Simulation summary

- AlFe<sub>3</sub> (space group Fm-3m): PBEsol enthalpy of formation -0.2 eV/atom; vs experiment: formation enthalpy = -78 kJ/mol (assessed experimental data)
- Ti<sub>2</sub>LaNaO<sub>6</sub> (space group Amm2), +5.4% shear strain between [010] and [001]: AM05 CBM effective mass 0.81 m₀
- anatase (TiO<sub>2</sub>), +3% biaxial strain in the (001) plane, other dimensions held: PET-MAD-S 1.6 (machine-learned potential) lowest optical phonon frequency at Γ (imaginary shown as negative) -83.61 1/cm
- AlGaNP (space group Pmm2): revPBE (remark: doubtful) mean density of states in a window of roughly ±0.2 eV centred on E<sub>F</sub> 0.032 states/eV per atom
- ordered CaZr<sub>0.5</sub>Ti<sub>0.5</sub>O<sub>3</sub> (space group P4mm): PBE (remark: without LO-TO splitting) top zone-centre optical mode 793 1/cm
- CrZrHfN<sub>3</sub> (space group P3m1): r2SCAN mean density of states in a window of roughly ±0.4 eV centred on E<sub>F</sub> 0.267 states/eV per atom, highest spin magnetic moment among all atomic sites 2.330 μ_B
- ordered Ba<sub>0.5</sub>Ca<sub>0.5</sub>SnO<sub>3</sub> (space group P4/mmm), -2.4% biaxial strain in the (001) plane: rigid-ion Morse (force field) strain energy per atom 17.04 meV atom⁻¹, mean in-plane normal stress in the tension-positive convention -8.896 GPa
- ordered SrZr<sub>0.5</sub>Ti<sub>0.5</sub>O<sub>3</sub> (space group P4mm): r2SCAN+rVV10 calculated band gap 2.4 eV
- Mn2AsCl (space group P4mm): TPSS (remark: doubtful) mean density of states in a window of roughly ±0.4 eV centred on E<sub>F</sub> 0.263 states/eV per atom
- Al<sub>3</sub>As<sub>2</sub>Sb (space group Imm2): PET-MAD-S 1.6+D3(BJ) (machine-learned potential) enthalpy of formation -0.4 eV/atom
- SnCoFeMn (space group F-43m): PBE mean density of states in a window of roughly ±0.2 eV centred on E<sub>F</sub> 0.789 states/eV per atom, Fermi velocity averaged over the Fermi surface 1.662 10⁵ m/s, spin polarization near the Fermi level 70.65 %, highest spin magnetic moment among all atomic sites 2.775 μ_B
- Al<sub>3</sub>Co<sub>3</sub>Ni<sub>2</sub> (space group P4mm): WC mean density of states in a window of roughly ±0.2 eV centred on E<sub>F</sub> 0.961 states/eV per atom, spin polarization near the Fermi level -51.80 %, highest spin magnetic moment among all atomic sites 1.205 μ_B
- Mo<sub>2</sub>V<sub>2</sub>O<sub>11</sub> (space group R-3m): PBE0 calculated band gap 2.4 eV
- GeSSe, free-standing 2D crystal, on the lattice of SnSSe: PBE (remark: doubtful) ionization potential 7.0 eV
- HfTiGe2 (space group Amm2), +3% biaxial strain in the (001) plane, other dimensions held: PBE mean density of states in a window of roughly ±0.2 eV centred on E<sub>F</sub> 0.533 states/eV per atom, strain energy per atom 29.21 meV atom⁻¹, mean in-plane normal stress in the tension-positive convention 8.253 GPa
- ordered Cs<sub>2</sub>Hf<sub>0.5</sub>Zr<sub>0.5</sub>I<sub>6</sub> (space group R-3m): PBEsol lowest optical phonon frequency at Γ (imaginary shown as negative) 12.86 1/cm
- GeSb<sub>2</sub>Se<sub>2</sub>Te<sub>2</sub>, free-standing 2D crystal, -0.75% uniaxial strain along a shortest lattice vector: HSE06@PBE (remark: doubtful) ionization potential 6.1 eV
- Sb<sub>2</sub>SeTe<sub>2</sub>, free-standing 2D crystal, +2% uniaxial strain along a shortest lattice vector: PBE ionization potential 5.1 eV
- Co<sub>2</sub>FeMn (space group P2/m), -1.2% biaxial strain in the (010) plane: PBEsol volume 11 Å³ per atom
- rutile-type CoF<sub>2</sub>, on the lattice of MnF2: PBE+U (remark: without LO-TO splitting) top zone-centre optical mode 417 1/cm
- FeCuSe<sub>2</sub> (space group R-3m), started as R-3m: PET-OMat-S (machine-learned potential) K<sub>0</sub> 71 GPa
- ordered In<sub>0.5</sub>Ga<sub>0.5</sub>P<sub>0.5</sub>Sb<sub>0.5</sub> (space group R3m), +0.75% uniaxial strain along [0001]: SevenNet-l3i5 (machine-learned potential) volume 28 Å³ per atom
- B2 NiSi (space group Pm-3m): MACE-MPA-0 (machine-learned potential) arithmetic mean of the Voigt and Reuss shear moduli 16.25 GPa, aggregate Young's modulus Y (VRH) 47.23 GPa, ΔE relative to P213 175.4 meV atom⁻¹, Voigt-Reuss-Hill Poisson ratio ν<sub>VRH</sub> 0.453; vs experiment: NiSi (Pnma): Young's modulus = 132 GPa (average for polycrystalline thin film)
- Zn<sub>3</sub>Cd<sub>3</sub>MgSe<sub>7</sub> (space group R3m), +4.5% biaxial strain in the (0001) plane: PET-OMat-S (machine-learned potential) strain energy per atom 27.83 meV atom⁻¹, mean in-plane normal stress in the tension-positive convention 3.474 GPa
- Tl<sub>2</sub>Sr<sub>2</sub>NP (space group Pmmm), at 0.5 GPa: PBE volume 29 Å³ per atom
- ordered TiS<sub>1.5</sub>Se<sub>0.5</sub> (space group P3m1): PBE+D3(BJ) second-order elastic constant C<sub>33</sub> 53.35 GPa, second-order elastic constant C<sub>44</sub> 20.30 GPa, Voigt-Reuss-Hill Poisson ratio ν<sub>VRH</sub> 0.197
- Sn3S2Se4 (space group P-3m1), P-3m1 order with 17% unlike pairs: HSE06 (remark: doubtful: it includes the strain energy of another functional's geometry) ΔE vs. P3m1 order -1.655 meV atom⁻¹
- NiRu (space group R-3m): SCAN mean density of states in a window of roughly ±0.2 eV centred on E<sub>F</sub> 1.062 states/eV per atom, Fermi velocity averaged over the Fermi surface 4.424 10⁵ m/s
- Pd3Ni3GeSi2 (space group Pm), -3% uniaxial strain along [100]: PBEsol longest center-to-vertex distance in the Ni coordination polyhedron 2.832 Å, average Poisson strain 1.240 %
- ordered CdS<sub>0.5</sub>Se<sub>0.5</sub> (space group P-4m2), +1.5% biaxial strain in the (110) plane: PBE unit cell dimension a 4.279 Å, c 12.30 Å, density ρ 4.956 g/cm^3, average nearest-neighbor distance 2.624 Å, shortest S–X distance (X in the first shell) 2.590 Å, longest center-to-vertex distance in the S coordination polyhedron 2.592 Å
- TaZrC<sub>2</sub> (space group R-3m): r2SCAN volume 12 Å³ per atom
- ordered MgS<sub>0.5</sub>Te<sub>0.5</sub> (space group P3m1), +1.2% biaxial strain in the (11-20) plane: GW (G₀W₀@PBE) calculated smallest direct gap 2.538 eV